Simulation summary

BiAuNa2 (space group Cmcm) | PBEsol | lattice constant a: 9.459 Å | lattice constant b: 7.600 Å | lattice constant c: 5.814 Å | calculated density: 7.182 g cm⁻³ | average nearest-neighbor distance: 2.979 Å [experiment: a = 9.447 Å (single crystal, single-crystal X-ray diffraction, on the paper's own axes)]
GaAlB2P4 (space group Pm), -2.4% biaxial strain in the (100) plane, other dimensions held | PBE0 (remark: without LO-TO splitting) | ω_max(Γ): 779 cm-1
NiZnH3 (space group Pm-3m) | HSE06 | min. optical phonon freq. at Γ (imag. as negative): -81.31 cm-1
GaAl4Sb5 (space group R3m) | GAM | effective mass of electrons: 0.04 m_0
Ir3Mo (space group Pm-3m) | PET-OMAD-S (machine-learned potential) | bulk modulus B0: 340 GPa
Sc2Se2Te (space group Immm), at 2 GPa | CAM-B3LYP | computed VBM–CBM gap: 3.81 eV
AlIn3P3Sb (space group R3m), +1.12% shear strain between [0001] and [11-20] | HSE06 | computed VBM–CBM gap: 0.16 eV
LiNa3Cs2As2 (space group Pm) | HSE06 | average volume per atom: 32.4 Å3/atom